First-principles data

monoclinic ordered PbS0.4Se0.6 in C2/m, neutral V_{Se} defect (site 2 of 2), pure-element reservoirs, 30-atom supercell
functional: DFT-r2SCAN
remark: doubtful
formation energy: 2.34 eV

cubic manganese(II) selenide (MnSe) in Fm-3m, (001) surface plane, thickness t = 13.1 Å
functional: RPBE
remark: not the ground state; doubtful: it includes the strain energy of another functional's geometry
specific surface energy: 0.06 J/m²

iridium (Ir), (110) surface plane, thickness t = 16.3 Å
functional: optB88-vdW
work function Φ: 5.30 eV
experiment: work function 5.42 eV (single crystal, (110) face, recommended value from a review of measurements)

orthorhombic ScTaH2 in Pmmm, neutral C_{i} defect, pure-element reservoirs, 32-atom supercell
functional: PET-OMAD-S (machine-learned potential)
formation energy: 0.17 eV